Computed values

Within PET-OMAD-S (machine-learned potential), MgCd2Se2Te (Imm2) is found to have an average volume per atom of 29.5 Å³ per atom. Within r2SCAN meta-GGA, LuSi2NbO8 (I-4m2) is found to have an average volume per atom of 10.9 Å³ per atom. Within rMS-RPBEl, SmCu2Ge2 (I4/mmm) (remark: not the ground state) is found to have an average volume per atom of 17.5 Å³ per atom. ordered Mg0.5Hg0.5S0.75Se0.25 (R3m) (biaxial ε_∥ = -3%, (11-20) plane) was studied in r2SCAN meta-GGA, where its average volume per atom equals 24.4 Å³ per atom. VPd7 (Fm-3m) was studied in r2SCAN meta-GGA, where its average volume per atom equals 14.8 Å³ per atom. ordered Zr0.5Ti1.5Ge (I4mm) was studied in PET-OMAD-S (machine-learned potential), where its average volume per atom equals 16.8 Å³ per atom. Experiment gives unstrained Co2Si (Pnma) a volume of 10.89 Å³/atom (diffraction). Within OFR2, Co2Si (Fm-3m) (biaxial ε_∥ = +1%, (001) plane) is found to have an average volume per atom of 11.9 Å³ per atom. W2CuGa (Pmmm) was studied in PET-MAD-S 1.6 (machine-learned potential), where its average volume per atom equals 14.5 Å³ per atom. B6P (R-3m) was studied in PET-OMAD-S (machine-learned potential), where its average volume per atom equals 8.7 Å³ per atom. Within SOGGA11, SrInBi2 (C2/m) is found to have an average volume per atom of 31.9 Å³ per atom. WPt2Cu (Pmmm) was studied in EAM (force field), where its average volume per atom equals 14.8 Å³ per atom. KAgF2 (P63/mmc) was studied in r2SCAN+D4, where its average volume per atom equals 16.2 Å³ per atom. Within r2SCAN meta-GGA, Zn2SiS4 (Fd-3m) is found to have an average volume per atom of 17.8 Å³ per atom. Within r2SCAN meta-GGA, Ru3Al5 (Amm2) is found to have an average volume per atom of 14.1 Å³ per atom. LiBa2CuO4 (P4/mmm) was studied in r2SCAN+rVV10, where its average volume per atom equals 15.0 Å³ per atom. Within PBEsol+D3, Li4SrN2 (I41/amd) is found to have an average volume per atom of 13.6 Å³ per atom. Within HSE06 hybrid DFT, GeSiC (P-3m1) is found to have an average volume per atom of 14.7 Å³ per atom. Ca4Zn2SbAsBi2 (Cm) was studied in r2SCAN+D3(BJ)-ATM, where its average volume per atom equals 27.0 Å³ per atom. Within DFT (PBEsol), LaRu2Ga2 (I4/mmm) is found to have an average volume per atom of 18.3 Å³ per atom. Within r2SCAN-L, Cd2MgSeTe2 (Imm2) is found to have an average volume per atom of 32.3 Å³ per atom. TiSiTa2C4 (P2/m) was studied in HSE06 hybrid DFT, where its average volume per atom equals 10.1 Å³ per atom. Ti2AlC (R-3m) was studied in DFT-LDA, where its average volume per atom equals 13.3 Å³ per atom. W6Pb2GeP3 (Cmm2) was studied in PET-OMAD-S (machine-learned potential), where its average volume per atom equals 16.7 Å³ per atom. AuPdSb (F-43m) was studied in rSCAN, where its average volume per atom equals 21.5 Å³ per atom.